Ba<sub>9</sub>Nb<sub>2</sub>O<sub>24</sub>P<sub>4</sub> in P-3m1 by HSE06 hybrid DFT => computed band gap 6.53 eV
vacancy-ordered double perovskite HfCs<sub>2</sub>Cl<sub>6</sub> by DD-RSH-CAM with spin-orbit coupling => computed band gap 7.51 eV [measured: optical gap 5.6 eV (powder, photoluminescence excitation maximum of the intrinsic 375 nm emission)]
ZnLiB<sub>3</sub>C<sub>3</sub> in C2/m by HSE06 hybrid DFT => computed band gap 0.30 eV
Li2MgGeS4 in I-4, start: r²SCAN by GW (G0W0@r2SCAN) => computed band gap 5.00 eV
AuCsF<sub>6</sub> in R-3 by HSE06 with spin-orbit coupling => computed band gap 4.42 eV
SrTl<sub>2</sub>F<sub>4</sub> in I4/mmm by HSE06 hybrid DFT => computed band gap 4.80 eV
Hg<sub>2</sub>PbBr<sub>3</sub>Cl<sub>3</sub> in R3 by DD-r2SCANH with spin-orbit coupling => computed band gap 2.72 eV
Sc2O2S in P-3m1 by HSE06 hybrid DFT => computed band gap 3.19 eV
B2 ZnY in Pm-3m by DFT (PBE) => computed band gap 0.00 eV [measured: band gap 0 eV (a metal, no gap)]
Ba<sub>6</sub>N<sub>3</sub>H<sub>2</sub>I in P-3m1 by G0W0 with spin-orbit coupling => computed band gap 2.05 eV
Tl<sub>3</sub>PtPd<sub>2</sub> in P-3m1 by r2SCAN meta-GGA => computed band gap 0.00 eV
FeCeB<sub>4</sub> in Cmmm by r2SCAN meta-GGA => computed band gap 0.00 eV
Al<sub>2</sub>GeSiS<sub>2</sub> in P2<sub>1</sub>/m by HSE06 hybrid DFT => computed band gap 1.16 eV
GdLiCl<sub>4</sub> in I4<sub>1</sub>/a by r2SCAN+rVV10 => computed band gap 3.62 eV
Pb4Er4HgSe11 in C2/m by r2SCAN meta-GGA (remark: 4f levels left out) => computed band gap 1.78 eV
AuKF<sub>6</sub> in R-3 by r2SCAN+rVV10 => computed band gap 2.76 eV
BiNaTe<sub>2</sub> in R-3m by HSE06 hybrid DFT => computed band gap 1.60 eV
In<sub>4</sub>MgNa<sub>2</sub> in I4/mmm by r2SCAN meta-GGA => computed band gap 0.00 eV
CuRbS in Pnma by r2SCAN+rVV10 => computed band gap 1.88 eV
HgTaO3 in P-31m by HSE06 hybrid DFT => computed band gap 3.25 eV
GaSiTe in R-3m by r2SCAN+rVV10 => computed band gap 0.78 eV
Ruddlesden–Popper Sr3Ti2O7 in I4/mmm by HSE06 hybrid DFT => computed band gap 3.46 eV [measured: band gap 3.44 eV (powder, 295 K, diffuse reflectance)]
LiAs<sub>3</sub>O<sub>4</sub>Cl<sub>2</sub> in P1 by HSE06 hybrid DFT => computed band gap 3.85 eV
CaNa<sub>4</sub>Sb<sub>2</sub> in R-3m by HSE06 hybrid DFT => computed band gap 1.37 eV
MoKRbO<sub>4</sub> in C2/m by HSE06 hybrid DFT => computed band gap 5.93 eV
BiCs<sub>2</sub>H in Pnma by r2SCAN meta-GGA => computed band gap 1.09 eV
TiPtO<sub>4</sub> in Cmmm by GW (G0W0@r2SCAN) => computed band gap 1.22 eV
Pb2AlTaO6 in Fm-3m by HSE06 hybrid DFT => computed band gap 3.76 eV
Sn2GeBr6 in C2/m by HSE06 hybrid DFT => computed band gap 2.60 eV
Na2BiSbO6 in R3 by an optimally tuned hybrid with spin-orbit coupling => computed band gap 3.98 eV
HgSCN in Pnnm by r2SCAN meta-GGA => computed band gap 1.83 eV
FeSbF<sub>6</sub> in R-3 by r2SCAN+U => computed band gap 2.00 eV